CuIrMoW (Pmm2), -1% uniaxial deformation along [010] by PET-OMat-S (machine-learned potential) => average volume per atom 14.5 Å^3/atom
AlGaRh$_2$Fe$_2$Ti$_2$ (P-4m2) by GGA-PBEsol => average volume per atom 12.8 Å^3/atom
Sn$_4$AsP$_3$ (Pm-3m) by GGA-PBEsol => average volume per atom 21.6 Å^3/atom
BiIn$_2$Cu$_3$ (Amm2), pressure: 2.5 GPa by r²SCAN => average volume per atom 18.9 Å^3/atom
AlCuIrNb (P4$_2$/mmc) by PET-OMAD-S (machine-learned potential) => average volume per atom 14.5 Å^3/atom
Sr2IrO4 (P4/mmm) by r²SCAN => average volume per atom 16.5 Å^3/atom; vs experimental value: Sr2IrO4 (I41/acd): volume 13.89 Å³/atom (diffraction)
wurtzite cadmium oxide, hexagonal wurtzite as starting point by GGA-PBEsol => average volume per atom 16.3 Å^3/atom; vs experimental value: CdO (Fm-3m): volume 12.94 Å³/atom (diffraction)
NpSbS (P4/nmm) by GGA-PBEsol => average volume per atom 22.1 Å^3/atom